Simulation summary

Q: What does DFT-LDA give for PbSnAsF (Amm2) (on the lattice of PbSnPF)?
A: The density of states within about 0.2 eV of the Fermi level is 0.336 states/eV per atom and the mean Fermi velocity is 6.237 10⁵ m/s.

Q: What does PBE+D4 give for beta-NaS (P63/mmc) (-0.5% uniaxial strain along [0001])?
A: The calculated band gap is 1.2 eV.

Task: estimate the DFT (PBE) result for Li2MnFeO4 (P2) (-1.5% biaxial strain in (001), no Poisson relaxation).
Answer: largest spin moment on one atom 3.484 μB, energy relative to the unstrained cell 3.920 meV/atom and mean in-plane stress, positive in tension -4.721 GPa

Task: estimate the DFT (PBE) result for In2GaAlO6 (R3) (under uniaxial strain of +1.2% in the [1-100] direction).
Answer: mean transverse strain -0.366 %

Task: estimate the AM05 result for BaYAs (I4/mmm) ((110) biaxial strain, ε = -2%).
Answer: volume 27 Å³ per atom

Task: estimate the SevenNet-0 (machine-learned potential) result for pyrite-type TiO2 (Pa-3).
Answer: shear modulus (Hill average) 99.17 GPa, Young's modulus (Hill average) 260.6 GPa, elastic constant C11 388.4 GPa, elastic constant C12 155.4 GPa, elastic constant C44 89.03 GPa and Poisson's ratio (Hill average) 0.314
In experiments on TiO2 (phase not stated), the Young's modulus is 283 GPa (298 K, isotropic average from single-crystal elastic constants). In experiments on TiO2 (rutile, P42/mnm), the shear modulus is 115 GPa (isotropic average) and the Poisson's ratio is 0.278 (single crystal, 298 K, Hill average from single-crystal constants, ultrasonic pulse).

Q: What does DFT (PBE) give for MgAg2 (C2/m)?
A: The lattice constant a is 12.45 Å, the lattice constant b is 3.067 Å, the lattice constant c is 5.912 Å, the density is 7.224 g/cm³, the mean distance to the nearest neighbour is 2.883 Å and the β of the conventional cell is 102.0 °.

Q: What does PBE0@PBE give for melilite-type Ba2CdGe2O7 (constrained to the Ba2ZnGe2O7 lattice)?
A: The calculated smallest direct gap is 5.597 eV.

Q: What does SevenNet-0 (machine-learned potential) give for HfGeO4 (P-421m)?
A: The volume is 11 Å³ per atom.
In experiments on HfGeO4 (I41/a), the volume is 10.34 Å³/atom (diffraction).

Q: What does rev-vdW-DF2 give for Re2SeTe3 (P3m1)?
A: The volume is 24 Å³ per atom.

Q: What does SevenNet-0 (machine-learned potential) give for scandium orthoaluminate (ScAlO3) (R3c) ((0001) biaxial strain, ε = +3%)?
A: The volume is 10 Å³ per atom.
Experiment gives unstrained ScAlO3 (Pnma) a volume of 9.30 Å³/atom (283 K, diffraction).

Q: What does BLYP give for NbTi2VSi4 (Pmmm)?
A: The calculated band gap is 0.0 eV.

Q: What does HSEsol give for GaAlO3 (R-3)?
A: The calculated smallest direct gap is 6.031 eV.
As measured, GaAlO3 (alloy, R-3c) has a band gap of 6.45 eV (film, XPS energy-loss onset).

Task: estimate the DFT (PBEsol) result for Pt10Zn3Sn3 (Amm2) ((100) biaxial strain, ε = +1.2%).
Answer: density of states within about 0.4 eV of the Fermi level 0.311 states/eV per atom, energy relative to the unstrained cell 2.905 meV/atom and mean in-plane stress, positive in tension 2.342 GPa

Q: What does GFN1-xTB (tight binding) give for germanium carbide (GeC) (Cm)?
A: The volume is 13 Å³ per atom.

Task: estimate the GFN1-xTB (tight binding) result for 3C-SiC (F-43m).
Answer: energy relative to the P63mc (form 1) structure -16.02 meV/atom

Task: estimate the rev-vdW-DF2 result for PtZnO2 (P4/nmm).
Answer: density 9.811 g/cm³, mean distance to the nearest neighbour 2.061 Å, lattice constant a 4.001 Å, lattice constant c 6.185 Å and mean distance from the Pt site to its 4 nearest neighbours 2.049 Å

Task: estimate the HSE06@PBE result for delafossite silver indium oxide.
Answer: calculated band gap 1.5 eV
Experimentally, it has an optical gap of 1.9 eV (optical onset).

Q: What does GLLB-SC give for sodium metagermanate (Na2GeO3) (Cmc2_1) ((001) biaxial strain, ε = +3%)?
A: The electron effective mass is 0.55 electron masses.

Task: estimate the DFT-LDA result for Hf3WO8 (P1) (remark: doubtful: it includes the strain energy of another functional's geometry).
Answer: formation energy -3.4 eV per atom

Q: What does DFT (PBEsol) give for MnCoSb4 (P2/m) (+2% axial strain along [100] at fixed cross-section)?
A: The magnetic moment is 0.3 μB per atom.

Q: What does revPBE give for CSiO4 (Cmmm)?
A: The electron effective mass is 0.47 electron masses.

Task: estimate the HSEsol result for spinel CdCr2S4 (Fd-3m).
Answer: magnetic moment 0.9 μB per atom
When it is measured, the saturation moment per atom is 0.8571 μB.

Task: estimate the DFT (PBE) result for Si2CGe (R3m).
Answer: volume 15 Å³ per atom

Q: What does DFT (PBEsol) give for SrNbSbS6 (P312) (under uniaxial strain of +1.5% in the [0001] direction) (remark: doubtful)?
A: The density of states within about 0.2 eV of the Fermi level is 0.119 states/eV per atom.

Q: What does r2SCAN meta-GGA give for CsCl-type VRu ((001) biaxial strain, ε = -2%)?
A: The volume is 13 Å³ per atom.
Experiment gives unstrained VRu (Pm-3m) a volume of 13.37 Å³/atom (diffraction).

Q: What does DFT (PBEsol) give for WVSe4 (P2_1/c) (ferromagnetically ordered)?
A: The volume is 19 Å³ per atom.

Task: estimate the DFT-LDA result for Cr3SnO8 (C2/m) ((001) biaxial strain, ε = +1.5%).
Answer: magnetic moment 0.5 μB per atom

Q: What does MACE-MPA-0 (machine-learned potential) give for sodium monoxide (Na2O) (Fm-3m)?
A: The volume is 15 Å³ per atom.
Experiment gives Na2O (Fm-3m) a volume of 14.25 Å³/atom (diffraction).

Task: estimate the DFT (PBE) result for sodium thallide (NaTl) (Cmmm).
Answer: volume 29 Å³ per atom
In experiments on NaTl (Fd-3m), the volume is 26.19 Å³/atom (diffraction).

Task: estimate the r2SCAN meta-GGA result for TaHfC2 (P-6m2).
Answer: density 12.78 g/cm³, mean distance to the nearest neighbour 2.243 Å, lattice constant a 5.227 Å, lattice constant c 6.320 Å and mean distance from the Hf site to its first shell of neighbours 2.412 Å
In experiments on Ta0.5Hf0.5C (alloy, rock salt, Fm-3m), the density is 13.6 g/cm³ (X-ray diffraction).

Task: estimate the DFT (PBE) result for ScAlN2 (C2/m).
Answer: formation energy -1.5 eV per atom